Simulation summary

wolframite InTaO4 by PBE → density 7.979 g/cm³, mean distance to the nearest neighbour 1.979 Å, lattice constant a 4.884 Å, lattice constant b 5.876 Å, lattice constant c 5.218 Å, β of the conventional cell 91.36 ° [measured: a = 4.826, b = 5.775, c = 5.155 Å (wolframite, powder XRD, on the paper's own axes)]